Calculated properties

SCAN predicts that a sheet of TaTe2 (remark: without LO-TO splitting) has a top zone-centre optical mode of 227 cm⁻¹. PET-OMAD-S (machine-learned potential) predicts that orthorhombic ZrGeSiN₄ (I2₁2₁2₁) (remark: without LO-TO splitting) has a top zone-centre optical mode of 843 cm⁻¹. DFT (PBEsol) gives rhombohedral ordered AlP₀.₅As₀.₅ (R3m) (remark: without LO-TO splitting) a top zone-centre optical mode of 416 cm⁻¹. DFT (PBE) gives cubic rubidium magnesium fluoride (RbMgF₃) (Pm3̄m) (constrained to the CsMgF₃ lattice) (remark: without LO-TO splitting) a top zone-centre optical mode of 292 cm⁻¹. optB88-vdW predicts that cubic Au₃Zn (Pm3̄m) (constrained to the Au₃Cd lattice) (remark: without LO-TO splitting) has a top zone-centre optical mode of 136 cm⁻¹. PW91 gives cubic YCd₃ (Fm3̄m) (remark: without LO-TO splitting) a top zone-centre optical mode of 148 cm⁻¹. SevenNet-l3i5 (machine-learned potential) gives tetragonal tungsten digermanide (WGe₂) (I4/mmm) (remark: without LO-TO splitting) a top zone-centre optical mode of 262 cm⁻¹. PET-OMAD-S (machine-learned potential) predicts that tetragonal LaRu₂As₂ (I4/mmm) (remark: without LO-TO splitting) has a top zone-centre optical mode of 269 cm⁻¹. PET-OMat-S+D3(BJ) (machine-learned potential) predicts that orthorhombic Rb₂CaSnIBr₅ (Pmmm) (remark: without LO-TO splitting) has a top zone-centre optical mode of 219 cm⁻¹. r2SCAN meta-GGA predicts that orthorhombic lithium hydrosulfide (LiHS) (Ama2) (remark: without LO-TO splitting) has a top zone-centre optical mode of 2660 cm⁻¹. DFT (PBE) gives hexagonal close-packed cadmium ((0001) biaxial strain, ε_∥ = +2%, ε_⊥ = 0) (remark: without LO-TO splitting) a top zone-centre optical mode of 87 cm⁻¹. AIREBO (force field) gives diamond (carbon) ((001) biaxial strain, ε_∥ = +3%, ε_⊥ = 0) (remark: without LO-TO splitting) a top zone-centre optical mode of 1541 cm⁻¹. When unstrained C (diamond, Fd-3m) is measured, the highest zone-centre phonon is 1332 cm⁻¹ (single crystal, Raman). r2SCAN meta-GGA gives NaBiTi2O6 (R3) (remark: without LO-TO splitting) a top zone-centre optical mode of 817 cm⁻¹. r2SCAN meta-GGA predicts that LiMg7 (P-6m2) (+1% biaxial strain in the (0001) plane) (remark: without LO-TO splitting) has a top zone-centre optical mode of 301 cm⁻¹. DFT-LDA predicts that indium phosphide (InP) (biaxially strained by -4.5% in the (001) plane) (remark: without LO-TO splitting) has a top zone-centre optical mode of 333 cm⁻¹. Experiment gives unstrained InP (zinc blende, F-43m) a highest zone-centre phonon of 302 cm⁻¹ (confocal micro-Raman). DFT (PBEsol) predicts that SrSc2TiO6 (Imm2) (remark: without LO-TO splitting) has a top zone-centre optical mode of 719 cm⁻¹. MACE-MPA-0+D3(BJ) (machine-learned potential) gives wurtzite aluminum phosphide (biaxially strained by -3.6% in the (112̄0) plane) (remark: without LO-TO splitting) a top zone-centre optical mode of 445 cm⁻¹. PBE+D3(BJ) gives hexagonal tin dioxide (SnO₂) (P6₃mc) (biaxially strained by +3% in the (0001) plane) (remark: without LO-TO splitting) a top zone-centre optical mode of 504 cm⁻¹. When unstrained SnO2 (rutile, P42/mnm) is measured, the highest zone-centre phonon is 776 cm⁻¹ (B2g Raman). PET-OMat-S (machine-learned potential) gives orthorhombic WSnS₄ (Imma) (remark: without LO-TO splitting) a top zone-centre optical mode of 364 cm⁻¹. DFT (PBE) gives a two-dimensional structure of ordered MoSe₀.₅S₁.₅ (remark: without LO-TO splitting) a top zone-centre optical mode of 440 cm⁻¹. DFT (PBE) gives orthorhombic Ag₅PS₄Cl₂ (Amm2) ((010) biaxial strain, ε_∥ = +1.6%, ε_⊥ = 0) (remark: without LO-TO splitting) a top zone-centre optical mode of 474 cm⁻¹. CHGNet 0.3.0 (machine-learned potential) gives cubic ordered SnSe₀.₇₅S₀.₂₅ (Pm3̄m) (constrained to the Pb₄Se₃S lattice) (remark: without LO-TO splitting) a top zone-centre optical mode of 45 cm⁻¹. DFT (PBE) gives a two-dimensional structure of SrHfTe₆ (remark: without LO-TO splitting) a top zone-centre optical mode of 160 cm⁻¹. PET-OMAD-S (machine-learned potential) gives monoclinic PtPdHg₂ (C2/m) (remark: without LO-TO splitting) a top zone-centre optical mode of 187 cm⁻¹. PBE+D3(BJ) predicts that trigonal WSSe (P3̄m1) (+0.75% uniaxial strain parallel to [112̄0]) (remark: without LO-TO splitting) has a top zone-centre optical mode of 419 cm⁻¹. Measurements on WSSe (P3m1) find a highest zone-centre phonon of 422 cm⁻¹ (film, 1 layer, 10 K, Raman). DFT (PBE) predicts that monoclinic nickel diarsenide (NiAs₂) (C2/c) (+2% uniaxial strain parallel to [001]) (remark: without LO-TO splitting) has a top zone-centre optical mode of 299 cm⁻¹. DFT (PBEsol) predicts that tetragonal Pb₂HfTiO₆ (P4mm) (remark: without LO-TO splitting) has a top zone-centre optical mode of 771 cm⁻¹. DFT (PBE) predicts that α-tin (Fd3̄m) (remark: without LO-TO splitting) has a top zone-centre optical mode of 173 cm⁻¹. In experiments on Sn (alpha (diamond cubic), Fd-3m), the highest zone-centre phonon is 196.7 cm⁻¹ (film, 300 K, Raman mapping). DFT (PBE) predicts that orthorhombic ZnHgSeTe (Pmm2) (biaxially strained by +0.5% in the (100) plane) (remark: without LO-TO splitting) has a top zone-centre optical mode of 169 cm⁻¹. DFT (PBEsol) predicts that orthorhombic ScVH₂ (Pmmm) (remark: without LO-TO splitting) has a top zone-centre optical mode of 1481 cm⁻¹. DFT (PBEsol) predicts that hexagonal niobium phosphide (NbP) (P6̄m2) (remark: without LO-TO splitting) has a top zone-centre optical mode of 369 cm⁻¹. Experiment gives NbP (non-centrosymmetric body-centred tetragonal (NbAs type), I41md) a highest zone-centre phonon of 389.2 cm⁻¹ (single crystal, 300 K, polarized micro-Raman). MACE-MPA-0 (machine-learned potential) predicts that hexagonal HfMoN₂ (P6̄m2) (remark: doubtful: it relaxed to a cell whose proportions differ from the given one's by over 8%; without LO-TO splitting) has a top zone-centre optical mode of 439 cm⁻¹.